Calculated properties

formula & symmetry & case & theory & remark & result & experiment \\
\hline
Bi$_{2}$Ge$_{2}$S$_{5}$ & P$\bar{3}$m1, No. 164 & - & HSE06+D3 & - & formation energy -0.29 eV per atom & - \\
barium strontium tin oxide Ba$_{3}$SrSn$_{2}$O$_{6}$ & P$\bar{3}$m1, No. 164 & - & HSE06 hybrid DFT & - & complexity factor of the electrons in HSE06 2.2; electron mass in HSE06, in the lightest direction 0.48 mₑ; electron mass in HSE06, in the heaviest direction 1.43 mₑ; least vertical distance from the electrons' band to the next, near its edge, in HSE06 1.89 eV; assured complexity factor of the electrons in HSE06 2.2; assured density-of-states mass of the electrons in HSE06 1.04 mₑ & - \\
SiAs$_{4}$Te$_{8}$ & F$\bar{4}$3m, No. 216 & (110) face & r²SCAN+rVV10 & - & surface energy 0.32 J/m² & - \\
LiCoN & Pmma & (100) surface & r2SCAN meta-GGA & - & surface energy 0.61 J/m² & - \\
rubidium calcium fluoride Rb$_{2}$CaF$_{4}$ & I4/mmm, No. 139 & - & HSE06 hybrid DFT & - & calculated least direct gap 8.08 eV & - \\
uranium cobalt germanide UCoGe & Pnma, No. 62 & - & r2SCAN meta-GGA & - & density 11.60 g/cm³; energy above competing phases -49 meV/atom; cohesive energy 5.09 eV/atom; states at Fermi level 0.48 per eV per atom & - \\
double perovskite Sr$_{2}$NdTaO$_{6}$ & - & - & r2SCAN meta-GGA & - & volume 14.8 Å³ per atom & volume 14.67 Å³/atom (diffraction) \\
Al$_{4}$Sb$_{3}$As & P$\bar{4}$3m, No. 215 & Mg replacing Al ($\mathrm{Mg_{Al}}$) & r²SCAN+rVV10, against HSE06's band edges & - & defect's acceptor level, above the valence-band top 0.12 eV; defect's deepest level, from the nearer band edge 0.12 eV & - \\
C12A7 (Ca$_{12}$Al$_{14}$O$_{33}$) & I$\bar{4}$, No. 82 & - & HSE06 hybrid DFT & - & calculated band gap 3.17 eV & Ca12Al14O33 (C12A7, I-43d): band gap 7.0 eV \\
manganese cobalt boride Mn$_{2}$Co$_{21}$B$_{6}$ & Fm$\bar{3}$m, No. 225 & (111) face & r2SCAN meta-GGA & on the MnB3 side of (111), next to Co and Mn & energy of H2's fragments side by side in r2SCAN -0.65 eV & - \\
titanium tin antimonide Ti$_{12}$SnSb$_{3}$ & Pmmm, No. 47 & (010) face & r2SCAN meta-GGA & - & surface energy 1.65 J/m² & - \\
vanadium tungsten selenide VWSe$_{4}$ & Pmmn, No. 59 & - & r²SCAN+rVV10 & - & formation energy -0.70 eV per atom & - \\
SrPd4Te2 & P42/mnm & (201) surface & r2SCAN meta-GGA & - & surface energy 0.75 J/m² & - \\
Sr$_{2}$CuO$_{2}$Cl & R$\bar{3}$m, No. 166 & - & HSE06 hybrid DFT & - & calculated band gap 4.19 eV & - \\
BaLa2PdO5 & P4/mbm & - & TASK & - & calculated excess of the least direct gap over the band gap in TASK 0.05 eV & - \\
intermetallic V$_{5}$Mn$_{4}$Os & P4/mmm, No. 123 & - & r2SCAN meta-GGA & - & largest atomic moment 2.72 μB; magnetisation 0.05 T; size of the spin polarisation at Fermi level 7 % & - \\
Y7ScCr8Te8O48 & P-1 & - & r²SCAN+U & - & formation energy -2.40 eV per atom & - \\
NbGe & P213 & - & DFT (PBEsol) & - & density 8.29 g/cm³; energy above competing phases 71 meV/atom; states at Fermi level 0.50 per eV per atom & - \\
hafnium nickel germanide Hf$_{3}$Ni$_{4}$Ge$_{4}$ & Immm, No. 71 & - & r2SCAN meta-GGA & - & magnetic moment 0.00 μB per atom & - \\
FeAlGe & I4mm & - & r2SCAN meta-GGA & - & formation energy -0.04 eV per atom & - \\
intermetallic Fe$_{4}$Ni$_{5}$ & I4/mmm, No. 139 & (110) face & r2SCAN meta-GGA & - & surface energy 2.56 J/m² & - \\
Y2Cr2O7 & Fd-3m & - & r2SCAN meta-GGA & - & largest atomic moment 1.78 μB; magnetisation 0.38 T; size of the spin polarisation at Fermi level 100 %; lead of parallel spins over the best other order 38.9 meV per magnetic atom & - \\
La11CuIn8Ga12O48 & P1 & - & r²SCANh & - & formation energy -2.60 eV per atom & - \\
lanthanum bismuth telluride La$_{2}$BiTe & I4$_{1}$/amd, No. 141 & neutral missing La atom ($\mathrm{v_{La}}$), in the lanthanum-rich limit & r²SCAN+rVV10 & - & formation energy 2.67 eV & - \\